Calculated properties

HfNbTi2O8 (space group Cm) (+0.75% biaxial strain in the (001) plane) was studied in GGA-PBEsol, where its longest center-to-vertex distance in the O coordination polyhedron equals 2.279 Å and its (001) out-of-plane strain equals -0.519 %.

Within PET-MAD-S 1.6 (machine-learned potential), As2CdGeRb (space group P-1) (ε_[100] = -1.2%, uniaxial) is found to have a mean atomic volume of 28 Å3/atom. Experiment gives unstrained As2CdGeRb (P-1) a volume of 27.30 Å³/atom (173 K, diffraction).

ordered AlAs0.5Sb0.5 (space group Pmm2) was studied in GGA-PBEsol, where its directionally averaged hole effective mass (harmonic mean) equals 0.198 mₑ, its polycrystalline shear modulus in the Voigt-Reuss-Hill approximation equals 33.21 GPa, its VRH-averaged elastic modulus E equals 84.48 GPa, its νH equals 0.272 and its hardness (Vickers, empirical estimate) equals 5.014 GPa.

Within LDA, Ge5Sn (space group P3m1) is found to have a density of states N(E) averaged over approximately EF ± 0.2 eV of 0.048 states/eV per atom.

Ga2AlP2Sb (space group P3m1) (on the lattice of Ga2AlAs2Sb) was studied in GGA-PBE, where its average nearest-neighbor distance equals 2.493 Å and its ⟨dNN⟩ (P site, 4-fold coordination) equals 2.505 Å.

Within MACE-MPA-0+D3(BJ) (machine-learned potential), a sheet of BiSbSTe2 (+3% biaxial strain in its plane) (remark: without LO-TO splitting) is found to have a highest-frequency Γ mode without LO–TO splitting of 261 cm-1.

Within r²SCAN, ordered Mg0.25Zn0.75O (space group P3m1) (remark: without LO-TO splitting) is found to have a highest-frequency Γ mode without LO–TO splitting of 604 cm-1.

Within PET-OMAD-S (machine-learned potential), alpha-GeTe ((0001) in-plane biaxial strain of +2.25%) is found to have a mean atomic volume of 26 Å3/atom. As measured, unstrained GeTe (Fm-3m) has a volume of 26.81 Å³/atom (diffraction).

Pt3Si8Ta5 (space group Pm) ((001) in-plane biaxial strain of +1.5%) was studied in GGA-PBEsol, where its calculated VBM–CBM gap equals 0.0 eV.

Within rev-vdW-DF2, InN2P (space group Pmmn) (fixed InBN2 cell) is found to have a density of states N(E) averaged over approximately EF ± 0.2 eV of 0.353 states/eV per atom.

AgBiS2 (space group R-3m) (started as P-3m1) was studied in GLLB-SC, where its calculated VBM–CBM gap equals 1.3 eV. In the lab, AgBiS2 (alloy, Fm-3m) shows a band gap of 0.98 eV (295 K, UV-Vis-NIR absorption).

Ni2MnIn (space group Fm-3m) was studied in GGA-PBE, where its density of states N(E) averaged over approximately EF ± 0.2 eV equals 0.697 states/eV per atom, its mean carrier speed at the Fermi energy equals 4.527 10⁵ m/s, its spin polarisation in the vicinity of the Fermi level equals -35.33 % and its largest single-site spin moment (m_max) equals 3.542 μB. In the lab, it shows an ordered moment of 3.7 μB (for Mn, 15 K, XMCD).

Within GGA-PBE, O4TiV (space group I-4m2) is found to have a mean atomic volume of 11 Å3/atom.

Ti3O5 (space group C2/m) was studied in GGA-PBEsol (remark: doubtful), where its density of states N(E) averaged over approximately EF ± 0.4 eV equals 0.373 states/eV per atom.

LuO7ScSi2 (space group C2) (ordered, space group C2, 100% unlike pairs) was studied in r²SCAN, where its mean atomic volume equals 12 Å3/atom.

Within GGA-PBEsol, ordered Sc0.5In0.5N (space group P4/mmm) (ε_[110] = -3%, uniaxial) (remark: without LO-TO splitting) is found to have a highest-frequency Γ mode without LO–TO splitting of 520 cm-1.